First-principles data

1. Sc3Al2GaN6 in C2/m: PBE (remark: doubtful: it includes the strain energy of another functional's geometry) formation energy -1.2 eV per atom
2. tetragonal MnAu$_{4}$ in I4/m, (110) surface, thickness t = 4.5 Å: PBEsol work function 5.1 eV
3. PdTiMoSe6 in Cm, sheet, 1 layer: PBE+D3(BJ) cleavage energy 0.6 J/m²
4. orthorhombic MoFe in Cmme: PBEsol density of states within about 0.2 eV of the Fermi level 0.760 states/eV per atom, spin polarisation near the Fermi level 0.89 %, largest spin moment on one atom 2.215 μB
5. rock-salt chromium(III) nitride, (110) surface, thickness t = 4.3 Å: WC (remark: not the ground state) work function 4.5 eV
6. LuScGeSiO7 in P1: HSE06 (remark: doubtful: it includes the strain energy of another functional's geometry) energy of mixing from Sc2GeSiO7 and Lu2GeSiO7 in the Cm structure -0.443 meV/atom
7. monoclinic RuNiSi$_{2}$ in P2$_{1}$, (100) surface, thickness t = 13.7 Å: r2SCAN mean distance to the nearest neighbour 2.342 Å, distance between the film's outermost nuclei 12.58 Å, shortest distance between two atoms 2.298 Å
8. tetragonal ScAlN$_{2}$ in P4/mmm, (110) surface, thickness t = 8.7 Å: PBE ionization potential 3.7 eV
9. rhombohedral PbSnSe$_{2}$ in R$\bar{3}$m, (11$\bar{2}$0) surface, thickness t = 8.5 Å: r2SCAN (remark: doubtful: it includes the strain energy of another functional's geometry) surface energy 0.2 J/m²
10. LiAg2Ga in Fm-3m: PBEsol lattice constant a 6.252 Å
11. rhombohedral Pb$_{2}$TeS in R$\bar{3}$m: PBEsol lattice constant a 4.363 Å, lattice constant c 21.34 Å, density 8.129 g/cm³, mean distance to the nearest neighbour 3.033 Å, shortest distance between two atoms 2.979 Å
12. hexagonal germanium(IV) oxide in P6$_{3}$/mmc: PBEsol volume 21 Å³ per atom [experimental value: GeO2 (P42/mnm): volume 9.20 Å³/atom (diffraction)]
13. orthorhombic Ag$_{3}$Cl$_{2}$Br in Immm, (100) surface, thickness t = 6.0 Å: PBE electron affinity 4.8 eV
14. monoclinic Hf$_{2}$ZrTiS$_{8}$ in P2/m, 2D form, layer count 1: PBE+D3(BJ) cleavage energy 0.4 J/m²
15. ilmenite-type MgSnO3 in R-3, Li substituting for Mg, 1 in 8: r2SCAN net spin moment of the cell 1 μB, largest spin moment on one atom 0.137 μB
16. tetragonal Al$_{3}$FeCo$_{2}$Ni$_{2}$ in I4mm: revPBE (remark: doubtful: it includes the strain energy of another functional's geometry) energy of mixing from Fe2CoNi and Al2CoNi in the P4/mmm structure -23.22 meV/atom